{"formula": "InAs", "sg": "#187", "xc": "TPSS", "average volume per atom [Å³/atom]": 22.6, "lab value": "InAs (F-43m): volume 27.79 Å³/atom (diffraction)"}
{"formula": "Ni₂Ir₄GaAl", "sg": "#123", "xc": "r²SCAN+rVV10", "remark": "doubtful", "average volume per atom [Å³/atom]": 13.0}
{"formula": "CsBrF6", "sg": "R-3m", "xc": "HSE06", "average volume per atom [Å³/atom]": 19.5, "lab value": "CsBrF6 (R-3): volume 17.48 Å³/atom (diffraction)"}
{"formula": "AlSe₂", "sg": "#2", "xc": "HSE06+D3", "average volume per atom [Å³/atom]": 26.9}